Formula; Space group; System; measured; Method; Remark; Volume per atom [Å^3/atom]
C₅H₅Cl₃Ti; P2₁/m; at 1 GPa; C5H5Cl3Ti (P21/m) at ambient pressure: volume 14.71 Å³/atom (296 K, diffraction); r²SCAN+D3(BJ); -; 13.1
CsLiInBi; R3m; -; -; PBEsol; -; 36.1
Ta₂Ni₅Pd₅; Pmmm; -3% uniaxial strain along [010]; -; PET-OMat-S (machine-learned potential); -; 13.7
Ti₅Co₄Ag; P4/mmm; -; -; EAM (force field); doubtful: it relaxed to a cell whose proportions differ from the given one's by over 8%; 14.9
Zr₂Ir₂SnAl; P-6m2; -; -; r2SCAN; -; 17.8
Cu₃Fe₂Co; Pm; at 4 GPa; -; PBEsol; -; 11.0
tungsten(IV) selenide; P-6m2; +3% biaxial strain in the (0001) plane; unstrained WSe2 (P63/mmc): volume 20.15 Å³/atom (diffraction); PET-OMat-S+D3(BJ) (machine-learned potential); -; 21.5
Ag9Cu; P4/m; -1.5% biaxial strain in the (100) plane; -; PBEsol; -; 16.0
In₃Te₄; R-3m; -; -; rVV10; -; 32.4
R-niobia; -; -1.5% biaxial strain in the (100) plane; unstrained Nb2O5 (C2/m): volume 14.64 Å³/atom (diffraction); PBEsol; -; 13.7
MnGe; P213; +1.5% uniaxial strain along [001]; -; PBEsol; -; 12.9
α-nickel sulphide; -; -0.75% biaxial strain in the (0001) plane; unstrained NiS (P63/mmc): volume 13.71 Å³/atom (300 K, diffraction); PET-OMAD-S (machine-learned potential); -; 12.7
Rb₂LiAuH₆; I4/mmm; -; -; MACE-MPA-0 (machine-learned potential); -; 16.4
Cs2SF2Br4; I4/mmm; -; -; PBEsol; -; 30.9
LiLa₂CuO₂S₂; P-4m2; -; -; HSE06; -; 17.1
ε-niobium(III) nitride; P6₃/mmc; at 3 GPa; NbN (Fm-3m) at ambient pressure: volume 10.47 Å³/atom (diffraction); SCAN; -; 10.7
CoNiAl₂; Pmma; +1% biaxial strain in the (010) plane; -; r2SCAN; -; 11.6
Te3MoO12; Pmmm; -; -; MACE-MPA-0 (machine-learned potential); -; 14.1
CoPtCu₅; R3m; +2.4% biaxial strain in the (0001) plane; -; SevenNet-l3i5 (machine-learned potential); -; 12.9
SnGe₂C₃Si₂; P1; -2.4% biaxial strain in the (001) plane; -; PBEsol; -; 13.9
La₂VNiO₆; R-3; -; -; PET-OMat-S (machine-learned potential); not the ground state; 12.2
CoIn₆; P4/mmm; +1% uniaxial strain along [100]; -; PET-OMat-S (machine-learned potential); -; 24.0
C₅H₅ClIAs; P2₁/m; -; -; rVV10; -; 16.2
Ga₄In₃N₇; R3m; -; -; PBE0; -; 13.1
La₄FeAg₂; C2/m; at 6 GPa; -; HSEsol+SOC; -; 23.3
hexagonal close-packed molybdenum; -; -; Mo (Im-3m): volume 15.58 Å³/atom (diffraction); PBEsol+SOC; -; 15.7
Li₃BiO₄; I-43m; -; -; HSE06; -; 10.2
Mo₃Se₂S₂Te₂; Cm; at 3 GPa; -; rVV10; -; 20.8
Ta2FeCu; P4/mmm; -; -; HSE06; -; 14.9
D022 zirconium trialuminide; I4/mmm; -; -; PBEsol; -; 17.3
wurtzite gallium monoarsenide; P6₃mc; +3% biaxial strain in the (11-20) plane; unstrained GaAs (F-43m): volume 22.59 Å³/atom (diffraction); GFN1-xTB (tight binding); -; 25.1
Y₂Pt₅P₂; P4/mmm; -; -; PBEsol; -; 16.6